1. CoNiCu in C2, -4.5% biaxial strain in the (010) plane, other dimensions held: DFT (PBEsol) magnetization M 0.68 μ_B/atom
2. orthorhombic ordered Sn0.25Si0.75 in Fmm2, no. 42, biaxially strained by +0.75% in the (010) plane: DFT (PBEsol) distance from Sn to its farthest first-shell neighbor 2.624 Å, (010) out-of-plane strain -0.691 %
3. 3C-SiC, biaxially strained by -1% in the (111) plane: GFN1-xTB (tight binding) mean atomic volume 11.1 A^3/atom; vs experimental value: unstrained SiC (F-43m): volume = 10.35 Å³/atom (diffraction)
4. tetragonal KLaTi2O6 in P4/mmm, no. 123: DFT-LDA (remark: doubtful) directionally averaged hole effective mass (harmonic mean) 1.156 m0
5. hexagonal MoSeTe in P63mc, no. 186: rev-vdW-DF2 mean atomic volume 22.8 A^3/atom
6. trigonal ordered Mg0.5Zn0.5O in P3m1, no. 156: DFT (PBEsol) mean atomic volume 11.9 A^3/atom
7. orthorhombic NaNS2 in Imm2, no. 44: WC calculated VBM–CBM gap 0.46 eV
8. trigonal BaSrCaMgSi2O8 in P3m1, no. 156: HSE06@PBE calculated minimum direct band gap 6.475 eV
9. cubic KVH3 in Pm-3m, no. 221: LDA (VWN) maximum local spin moment 2.545 μ_B
10. ordered In0.5Ga0.5S, free-standing 2D crystal: r²SCAN+rVV10 (remark: doubtful) directionally averaged hole effective mass (harmonic mean) 3.735 m0
11. Zn2SSe in P3m1: DFT (PBE) effective mass of electrons 0.13 m0
12. tetragonal ordered Cd0.5Hg0.5Te in P-4m2, no. 115: MACE-MPA-0 (machine-learned potential) mean atomic volume 36.9 A^3/atom
13. tetragonal Cs2PdBr4 in P4/mmm, no. 123: HSE06@PBE calculated VBM–CBM gap 2.87 eV
14. tetragonal ordered AlP0.75As0.25 in P-4m2, no. 115: GFN1-xTB (tight binding) (remark: without LO-TO splitting) maximum zone-center phonon frequency (no LO-TO splitting) 420 cm^-1
15. monoclinic GeZrO4 in P21/m, no. 11, [010] axis strained uniaxially by -1%: DFT (PBEsol) effective mass of electrons 1.17 m0
16. orthorhombic In2Ga2AlP5 in F222, no. 22: GFN1-xTB (tight binding) mean atomic volume 23.5 A^3/atom
17. TaNbN2 in P-6: DFT (PBEsol) mean atomic volume 11.2 A^3/atom
18. triclinic VRuP6 in P-1, no. 2: DFT (PBE) formation energy -0.42 eV atom⁻¹
19. orthorhombic HfSn2GeO8 in Pmmm, no. 47: MACE-MPA-0 (machine-learned potential) (remark: without LO-TO splitting) maximum zone-center phonon frequency (no LO-TO splitting) 788 cm^-1
20. rhombohedral Cr2OSe in R-3m, no. 166: DFT (PBEsol) (remark: not the ground state) mean atomic volume 13.5 A^3/atom
21. tetragonal BaCuTeF in P4/nmm, no. 129: PET-MAD-S 1.6+D3(BJ) (machine-learned potential) mean atomic volume 22.4 A^3/atom
22. tetragonal KCuTiN2 in P-4m2, no. 115: TPSS directionally averaged hole effective mass (harmonic mean) 1.584 m0
23. trigonal Sc2InN3 in P-3m1, no. 164: DFT (PBE) calculated VBM–CBM gap 1.06 eV
24. monoclinic Li4SbNbO6 in C2, no. 5: PBE0@PBE calculated minimum direct band gap 4.383 eV